Sr2Au (P-3m1) by SevenNet-l3i5 (machine-learned potential) => volume per atom 44 Å³/atom
cadmium sulfide (#136), uniaxial [110] strain of -2.4% by Stillinger-Weber (force field) => volume per atom 27 Å³/atom; vs experiment: unstrained CdS (F-43m): volume = 24.81 Å³/atom (diffraction)